First-principles data

[TPSS] ordered Sn0.5Si0.5O2 (Pc): calculated direct gap E_g,dir = 2.782 eV
[PBE] CoPtCu (P3m1), under biaxial strain of +3% in the (0001) plane: V/N = 14 Å³/atom
[PBEsol] L21 Ni2ZnGe (remark: without LO-TO splitting): maximum zone-center phonon frequency (no LO-TO splitting) = 220 cm⁻¹
[PBE] lithium metagermanate (Li2GeO3) (Cmc21), under biaxial strain of +1% in the (010) plane: maximum distance from O to its first-shell neighbors = 1.978 Å, relative change in the (010) interplanar spacing = -0.683 %
[r2SCAN+rVV10] MgSn2Cd2S5 (Imm2): DOS within ~0.2 eV of E_F = 0.110 states/eV per atom
[PBE] tetragonal lanthanum oxychloride (P4/nmm), +4.5% (100) biaxial strain, out-of-plane dimension fixed: low-frequency dielectric constant = 30 [experiment: LaOCl (P4/nmm): static permittivity 10.8 (nanostructure, along c)]
[HSE06@PBE] ordered PtSe0.25S1.75, two-dimensional structure, biaxial in-plane strain ε = +1%: calculated bandgap = 2.4 eV
[r²SCAN] CoAg2Cu (Pmm2): total magnetic moment per atom = 0.5 μB/atom
[LDA] cesium hexabromoselenate (Cs2SeBr6) (Fm-3m) (remark: doubtful: it includes the strain energy of another functional's geometry): E_form = -1.3 eV per atom
[MACE-MPA-0 (machine-learned potential)] InPb2TaO6 (P4/mmm), at p = 12 GPa: V/N = 13 Å³/atom
[r²SCAN] HfTiSe2Te2, two-dimensional structure, biaxial in-plane strain ε = +1% (remark: doubtful): work function = 5.0 eV
[PBEsol] ordered InP0.5As0.5 (P-4m2): bulk modulus K = 58 GPa
[r²SCAN] AlCu (P4/mmm), -1.5% strain applied along the [110] axis (remark: doubtful: it relaxed to a cell whose proportions differ from the given one's by over 8%): DOS within ~0.2 eV of E_F = 0.278 states/eV per atom, mean carrier speed at the Fermi energy = 9.482 10⁵ m/s, strain energy = 1.517 meV atom⁻¹, uniaxial normal stress (compression negative) = -2.036 GPa
[PET-OMat-S (machine-learned potential)] CrNbCSi (R3m), -1% biaxial strain in the (0001) plane: V/N = 13 Å³/atom
[rigid-ion Morse (force field)] rutile tin dioxide, under biaxial strain of -2% in the (110) plane (remark: without LO-TO splitting): maximum zone-center phonon frequency (no LO-TO splitting) = 901 cm⁻¹ [experiment: unstrained SnO2 (rutile, P42/mnm): highest zone-centre phonon 776 cm⁻¹ (B2g Raman)]
[r²SCAN] Cu4Ag2GaSn (Amm2), under biaxial strain of -2% in the (010) plane: V/N = 15 Å³/atom